Calculated properties

[r²SCAN+rVV10] monoclinic In2Ge2O7: volume = 12.9 Å³/atom; vs expt.: volume 12.73 Å³/atom (300 K, diffraction)
[the study of doping limits (r²SCAN, against HSE06's band edges)] Ca4NiO6 [No. 167]: p-type doping limit above the valence-band top = 1.28 eV, n-type doping limit below the conduction-band bottom = 0.45 eV